First-principles data

triclinic Bi2Sb4O8S (space group P-1) was studied in DFT (PBEsol) (remark: doubtful: the cell and its end members may not have kept one structure), where its ΔH_mix relative to Bi6O8S (R-3) and Sb6O8S (R-3) equals -1.929 meV per atom. monoclinic ordered K0.75Na0.25CN (space group Pm) was studied in MGGAC, where its calculated energy band gap equals 6.70 eV. In the lab, unstrained ZnTe (F-43m) shows a band gap of 2.26 eV. cubic zinc telluride (+3% shear, axes [110] and [001]) was studied in GW (G0W0@PBEsol), where its calculated energy band gap equals 2.03 eV. rhombohedral ordered In0.8Ga0.2P0.4Sb0.6 (space group R3m) ((0001) in-plane biaxial strain of -2%) was studied in DFT-LDA, where its V/N equals 28.1 Å3/atom. tetragonal Sn2CuCo (space group I-4m2) was studied in DFT-LDA, where its formation energy per atom equals 0.25 eV/atom. tetragonal PtMg2 (space group I4/mcm) (at the lattice parameters of Mg2Ni) was studied in DFT (PBEsol), where its near-Fermi-level density of states (DOS, window half-width ≈ 0.2 eV) equals 0.246 states/eV per atom, its ħω_p (directional average) equals 4.618 eV, its ab-plane unscreened plasma frequency equals 4.909 eV, its bare c-axis plasma frequency ωp,c equals 3.971 eV, its ρ × λ (directional average) equals 17.44 10⁻¹⁶ Ω m² and its (ρλ)_ab equals 15.69 10⁻¹⁶ Ω m². tetragonal Pt4Mo (space group I4/m) was studied in DFT (r2SCAN), where its near-Fermi-level density of states (DOS, window half-width ≈ 0.2 eV) equals 0.875 states/eV per atom, its ħω_p (directional average) equals 4.055 eV, its ab-plane unscreened plasma frequency equals 4.057 eV, its bare c-axis plasma frequency ωp,c equals 4.053 eV, its ρ × λ (directional average) equals 12.11 10⁻¹⁶ Ω m² and its (ρλ)_ab equals 11.95 10⁻¹⁶ Ω m². Within DFT (r2SCAN), tetragonal Ni3LaSi (space group P4mm) (at the lattice parameters of LaPd3Si) is found to have a nearest-neighbor distance averaged over all atoms of 2.569 angstrom and an avg. 1NN shell distance (Ni site) of 2.415 angstrom. Within hybrid DFT (HSE06), tetragonal Al2CuNiPt2Ti2 (space group P-4m2) is found to have a formation energy per atom of -0.86 eV/atom. tetragonal RuSrGe3 (space group I4mm) was studied in DFT (r2SCAN), where its near-Fermi-level density of states (DOS, window half-width ≈ 0.2 eV) equals 0.533 states/eV per atom, its ħω_p (directional average) equals 3.928 eV, its ab-plane unscreened plasma frequency equals 4.006 eV, its bare c-axis plasma frequency ωp,c equals 3.769 eV, its ρ × λ (directional average) equals 16.53 10⁻¹⁶ Ω m² and its (ρλ)_ab equals 15.85 10⁻¹⁶ Ω m². tetragonal PbTa2O6 (lead metatantalate) (space group P4/mmm) ([001] axis strained uniaxially by +1.5%) was studied in HSE06+BSE, where its real part of the complex refractive index at 589 nm with excitonic effects equals 2.505. rhombohedral SnPb2Mg2S5 (space group R3m) (external pressure of 1 GPa) was studied in PET-MAD-S 1.6 (machine-learned potential) (remark: without LO-TO splitting), where its maximum zone-center phonon frequency (no LO-TO splitting) equals 330 cm⁻¹. Within DFT (r2SCAN), monoclinic AgKO2 (space group C2/c) ((001) in-plane biaxial strain of +0.5%) is found to have an a-axis length of 6.786 angstrom, a length of lattice vector b of 8.556 angstrom, a lattice constant c of 5.793 angstrom, a D_calc of 3.749 g/cc, a nearest-neighbor distance averaged over all atoms of 2.175 angstrom and a distance from potassium to the closest atom in its first coordination shell of 2.694 angstrom. monoclinic SnGe2Br6 (space group C2/m) was studied in rVV10, where its V/N equals 31.6 Å3/atom. Within hybrid DFT (HSE06), orthorhombic Au5Nb (space group Cmmm) is found to have a minimum optical phonon frequency ω_min at the Γ point (imaginary modes negative) of 57.62 cm⁻¹. tetragonal B2PN (space group I-42d) was studied in GFN1-xTB (tight binding), where its compression modulus equals 243 GPa.